Simulation summary

r²SCAN run on Ba₂CdAs₂ [Pnma, orthorhombic] finished: average volume per atom = 33.4 Å^3/atom; vs experimental value: Ba2CdAs2 (Cmc21): volume 32.18 Å³/atom (150 K, diffraction)